DFT results

According to HSE06@PBE, AuRbO$_2$ [Cmcm] has a computed band-gap energy of 3.37 eV.
According to DFT (PBEsol), Bi$_2$SbTe$_3$ [P$\bar{3}$m1] has a computed band-gap energy of 0.00 eV.
According to PBEsol+U, Zr$_2$TiHfO$_8$ [I$\bar{4}$2m] (+2.25% (001) biaxial strain, out-of-plane dimension fixed) has a computed band-gap energy of 3.46 eV.
At the PBE+D3 level, CdBiO2Cl [P21/m] (+0.5% uniaxial strain along [001]) shows a computed band-gap energy of 2.91 eV.
According to DFT (r2SCAN), V$_2$NbTaO$_{10}$ [Pm] has a computed band-gap energy of 1.80 eV.
At the HSEsol level, AgCaAs [P$\bar{6}$2m] (under biaxial strain of +1.6% in the (0001) plane) shows a computed band-gap energy of 0.17 eV.
At the DFT-LDA level, Ta4NiS8 [P-3m1] shows a computed band-gap energy of 0.00 eV.
At the GW (G0W0@LDA) level, cubic HfO$_2$ [Fm$\bar{3}$m] shows a computed band-gap energy of 5.64 eV. When HfO2 (amorphous) is measured, the band gap is 5.7 eV (electron energy loss spectroscopy).
At the hybrid DFT (HSE06) level, B1 InN shows a computed band-gap energy of 0.97 eV. When InN (P63mc) is measured, the band gap is 0.7 eV (photoluminescence).
At the hybrid DFT (HSE06) level, Ga3Al2P2As3 [R3m] shows a computed band-gap energy of 1.79 eV.
At the hybrid DFT (HSE06) level, a two-dimensional structure of HfSSe shows a computed band-gap energy of 1.26 eV.
According to DFT (PBEsol), Al$_8$ZrCa [C2/m] (at the lattice parameters of BaZrAl$_8$) has a computed band-gap energy of 0.00 eV.